Simulation summary

compound & space group & case & method & remark & result & measured \\
\hline
ordered Hf$_{0.8}$Zr$_{0.2}$S$_{0.2}$Te$_{1.8}$ & - & neutral Va$_\text{Hf}$ defect (site 2 of 4) in a sheet, 30 atoms per supercell & HSE06 & doubtful & work function 5.22 eV & - \\
La$_2$Rh$_4$AuAs$_3$ (lanthanum rhodium gold arsenide) & P$\bar{4}$m2, tetragonal & neutral Va$_\text{As}$ defect (4-fold site), 30 atoms per supercell & r2SCAN & - & DOS within ~0.4 eV of E$_F$ 0.614 states/eV per atom & - \\
Sb6STe8 & Cm & sheet, 1 layer & LDA & doubtful & CBM depth below vacuum 4.50 eV & - \\
GeO$_2$ & - & (001) thin film, thickness ~10 Å, S replacing the outermost O atoms & HSE06 & - & computed band-gap energy 0.84 eV & - \\
Pd$_3$CuIn$_2$ intermetallic & P4/mmm, tetragonal & - & PET-OMat-S (machine-learned potential) & - & B$_0$ 124 GPa & - \\
ordered MoOI$_{3.5}$Cl$_{0.5}$ & P1, triclinic & - & r²SCAN+rVV10 & - & ΔH$_f$ -0.94 eV atom⁻¹ & - \\
Mn$_2$Fe$_2$PdPt$_5$Ni$_6$ & Fmm2, orthorhombic & - & PBEsol & - & avg. distance from Pd to its 12 NNs 2.615 Å & - \\
TiRh$_5$Ga$_4$ intermetallic & P4/mmm, tetragonal & - & PBEsol & - & minimum optical phonon frequency ω$_{min}$ at the Γ point (imaginary modes negative) 52.53 cm⁻¹ & - \\
CrSnO$_2$ (chromium tin oxide) & R$\bar{3}$m, rhombohedral & neutral Va$_\text{O}$ defect, 28 atoms per supercell & PBEsol+DMFT & - & maximum PM-phase persistent d-shell moment 3.062 μ_B; largest instantaneous d-shell magnetic moment 3.225 μ_B & - \\
Y$_3$PdIn$_5$ intermetallic & P31m, trigonal & - & PBEsol & - & DOS within ~0.4 eV of E$_F$ 0.348 states/eV per atom & - \\
HfNiAl & P-62m & - & PBEsol & - & DOS within ~0.4 eV of E$_F$ 0.485 states/eV per atom & - \\
Sr$_2$Au$_3$Ga intermetallic & Pmm2, orthorhombic & Zn$_\text{Ga}$ defect, 1-in-4 replacement & HSE06 & - & DOS within ~0.4 eV of E$_F$ 0.452 states/eV per atom & - \\
Ti$_2$NbCN$_2$(100) surface & I4mm, tetragonal & 9.1 Å thick layer & HSE06 & - & work function 3.17 eV & - \\
CaTaGe (calcium tantalum germanide) & P4/nmm, tetragonal & (101) surface, 10.8 Å thick layer & PBEsol & - & work function 2.58 eV & - \\
MgSnN2 & I-42d & - & PBEsol & - & orientationally averaged effective hole mass (harmonic average) 0.346 m_0; polycrystalline shear modulus in the Voigt-Reuss-Hill approximation 59.24 GPa; VRH Young's modulus 154.1 GPa; elastic tensor component C$_{11}$ 167.1 GPa; elastic tensor component C$_{12}$ 103.9 GPa & - \\
Cu$_2$ZnSiSe$_2$Te$_2$ & C2, monoclinic & - & r²SCAN+rVV10 & doubtful: it includes the strain energy of another functional's geometry & ΔH$_f$ -0.32 eV atom⁻¹ & - \\
RuNi5 & Pmmn & (010) surface, 15.0 Å film & HSE06 & - & magnetization M 1.07 μ_B/atom & - \\
GeS2 & P42/nmc & Pt substituting for Ge, 1 in 8 & rev-vdW-DF2 & doubtful & imaginary part of the refractive index at 193 nm 1.740 & - \\
Ag$_2$Al intermetallic & Cm, monoclinic & neutral Va$_\text{Ag}$ defect (site 1 of 4), supercell of 36 atoms, under aluminum-rich conditions & LDA & doubtful: it includes the strain energy of another functional's geometry & formation enthalpy 1.14 eV & - \\
Ti$_2$VSn$_2$S$_{10}$ (titanium vanadium tin sulfide) & C2/m, monoclinic & 2D slab, 2L & HSEsol & - & magnetization M 0.07 μ_B/atom & - \\
minium (Pb$_3$O$_4$) & - & Se$_\text{O}$ defect (site 2 of 2), 1-in-16 replacement & HSE06 & - & computed largest E$_g$ near the Fermi energy 2.055 eV; computed energy of the lowest unoccupied state relative to the highest occupied state 2.055 eV & undoped Pb3O4 (P42/mbc): band gap = 2.1 eV (powder, optical) \\
Ti$_2$Si$_5$C$_7$ & R3m, rhombohedral & N$_\text{C}$ defect (site 6 of 7), 3.57% N-doped & PBE0 & - & computed largest E$_g$ near the Fermi energy 1.264 eV; highest spin magnetic moment among all atomic sites 0.153 μ_B & - \\
Rh$_4$Co$_5$ intermetallic & I4/mmm, tetragonal & (100) surface, 7.7 Å thick layer & HISS & doubtful: it includes the strain energy of another functional's geometry & surface energy per unit area 2.08 J/m² & - \\
Hf$_2$MoTi$_2$S$_5$Se$_5$ & Cm, monoclinic & - & r2SCAN & doubtful: it includes the strain energy of another functional's geometry & ΔE$_{mix}$ vs. Cm Hf$_3$Ti$_2$S$_5$Se$_5$ and Cm Mo$_3$Ti$_2$S$_5$Se$_5$ 27.32 meV per atom & - \\